Zn2Mg5O7 [I4/mmm], P = 10 GPa / PET-MAD-S 1.6+D3(BJ) (machine-learned potential) / atomic volume 8.8 Å^3/atom
Ru2ScP2 [I4/mmm] / LDA / density of states N(E) averaged over approximately EF ± 0.2 eV 0.403 states/eV per atom
Mn6N [P-31m], ε_biax = +1.6% in the (0001) plane / HSE / atomic volume 9.6 Å^3/atom
ZnV3 [Pm-3n] / WC / calculated band gap 0.00 eV
IrLu2MgO6 [R-3] / HSE / net magnetic moment μ 0.10 Bohr magnetons per atom
ScSbS2 [C2/c] / GGA-PBEsol / bulk modulus B 64 GPa
Au4Rb5CsI2 [C2] / MACE-MPA-0 (machine-learned potential) / Voigt–Reuss–Hill shear modulus 5.41 GPa / E_VRH 13.87 GPa / frequency of the highest optical mode at Γ in the computed cell 86.89 cm^-1 / energy of mixing ΔE_mix (reference states: Cs3Au2I and Rb3Au2I, both in space group Immm) 2.023 meV atom⁻¹ / VRH Poisson's ratio 0.280 / polycrystalline P-wave velocity 1.935 km/s
AlInAg2S2Se2 [C2] / GGA-PBEsol / transverse wave speed cT in a polycrystalline solid 1.797 km/s / Debye temperature from elastic wave velocities 209.9 K
RbCsHOCl [P1] / r²SCAN (remark: doubtful: the cell may not be fully relaxed; without LO-TO splitting) / highest optical phonon frequency at Γ 3781 cm^-1
Cd8SeTe7 [P-4m2] / Stillinger-Weber (force field) (remark: without LO-TO splitting) / highest optical phonon frequency at Γ 226 cm^-1
CdMg3O4 [P4/nmm] / SevenNet-0 (machine-learned potential) / bulk modulus B 155 GPa
YHfPt4Ge2 [P-6m2] / sX-LDA / calculated band gap 0.00 eV
PdScGe [P-62m] / AM05 / atomic volume 16.7 Å^3/atom
AlB6N4P3 [R3m], ε_biax = +3% in the (0001) plane / GGA-PBEsol / minimum optical phonon frequency ω_min at the Γ point (imaginary modes negative) 100.4 cm^-1
RhAg2Ru3Mo2 [Amm2] / LDA / calculated band gap 0.00 eV
Zn4MgSeTe4 [Imm2], +2.4% [001] uniaxial strain, lateral dimensions fixed / TASK / calculated lowest direct bandgap 2.579 eV
Ag2KPTe4 [I-42m] / GGA-PBEsol / minimum optical phonon frequency ω_min at the Γ point (imaginary modes negative) -33.10 cm^-1
Ge3SnTe4 [R-3m] / MACE-MPA-0 (machine-learned potential) / elastic stiffness constant C44 47.02 GPa / VRH Poisson's ratio 0.244 / polycrystalline P-wave velocity 3.651 km/s / transverse wave speed cT in a polycrystalline solid 2.125 km/s / Debye temperature from elastic wave velocities 230.1 K; vs experiment: Ge0.75Sn0.25Te (alloy, R3m): longitudinal speed of sound 3 km/s (resonant ultrasound spectroscopy), transverse speed of sound 1.6 km/s (resonant ultrasound spectroscopy); Ge3SnTe4 (alloy, R3m): Poisson's ratio 0.29 (resonant ultrasound spectroscopy at room temperature)
In2BNAs2 [Cm] / r²SCAN (remark: without LO-TO splitting) / highest optical phonon frequency at Γ 956 cm^-1
ZnNiLa2 [Amm2], P = 1.5 GPa / PET-OMat-S (machine-learned potential) (remark: without LO-TO splitting) / highest optical phonon frequency at Γ 175 cm^-1
BiInCdMg [Pmmm] / GGA-PBEsol (remark: without LO-TO splitting) / highest optical phonon frequency at Γ 177 cm^-1
YRbSeTe [R3m] / rev-vdW-DF2 / me* 0.50 m_e
AgCaSeCl [R-3m], (0001) in-plane biaxial strain of +3%, no out-of-plane cell relaxation / MACE-MPA-0+D3(BJ) (machine-learned potential) / strain energy per atom 12.74 meV atom⁻¹ / average in-plane normal stress (+ tensile, − compressive) 2.619 GPa
CaGeAs2 [I-42d] / OFR2 / atomic volume 24.8 Å^3/atom
Ag3AlGa2S6 [P31m] / r2SCAN+D3(BJ) / me* 0.38 m_e
TiBaAs2 [P63/mmc], in the BaHfAs2 lattice / r²SCAN / average distance from each atom to its closest neighbor 2.861 Å / average Ti-site bond length (6 nearest neighbors) 2.713 Å
BaSiN2 [I-42d], (110) in-plane biaxial strain of +2.4%, no out-of-plane cell relaxation / r²SCAN / average distance from each atom to its closest neighbor 2.039 Å / shortest Ba nearest-neighbour distance 2.864 Å / maximum distance from Ba to its first-shell neighbors 2.900 Å
TiIn3Sc3Se8 [R-3m] / PET-OMAD-S+D3(BJ) (machine-learned potential) / Voigt–Reuss–Hill shear modulus 30.48 GPa / E_VRH 74.20 GPa / elastic stiffness constant C11 88.45 GPa / elastic stiffness constant C12 20.93 GPa / elastic stiffness constant C13 25.18 GPa / elastic stiffness constant C33 74.96 GPa
CdPb3Te4 [Pmmm], ε_biax = +2% in the (001) plane / GGA-PBEsol / atomic volume 32.7 Å^3/atom
BaCdO2 [P3121] / r2SCAN+rVV10 / ΔHf -2.03 eV per atom
B19 AuTi [Pmma], ε_biax = +1.5% in the (001) plane / r2SCAN+rVV10 / mean magnitude of the group velocity on the Fermi surface 3.649 10⁵ m/s / spin polarization near the Fermi level 9.85 % / maximum local spin moment 0.989 μ_B / strain energy per atom 5.355 meV atom⁻¹ / average in-plane normal stress (+ tensile, − compressive) 3.225 GPa; vs experiment: unstrained AuTi (orthorhombic Pmma): ordered moment 0.15 μB (for Ti, neutron diffraction)
GaCl2I [P-1], P = 2 GPa / LDA / calculated lowest direct bandgap 2.999 eV